Calculations on MoSeTe in P-6m2, hexagonal ((0001) in-plane biaxial strain of +2%) with DFT-LDA yield a volume of 22 Å³/atom.
Calculations on AlB7Sb8 in Pmm2, orthorhombic with rev-vdW-DF2 yield a volume of 24 Å³/atom.
Calculations on PbHg2SSe2 in P-3m1 with r2SCAN meta-GGA yield a volume of 24 Å³/atom.
With PET-OMAD-S (machine-learned potential), we obtain for Pt4Zn3Sn3 in P2/m, monoclinic a volume of 18 Å³/atom.
With MACE-MPA-0 (machine-learned potential), we obtain for HfZr2Nb2N5 in R3m, rhombohedral a volume of 12 Å³/atom.
With r2SCAN meta-GGA, we obtain for Au4InBi in R3, rhombohedral ((0001) in-plane biaxial strain of -4.5%) a volume of 20 Å³/atom.
With DFT-LDA, we obtain for ZrCl in R-3m, rhombohedral a volume of 21 Å³/atom. Experimentally, ZrCl (R-3m) has a volume of 22.37 Å³/atom (diffraction).
With PBE+D3(BJ), we obtain for SbGaSe2Te in R3m, rhombohedral a volume of 26 Å³/atom.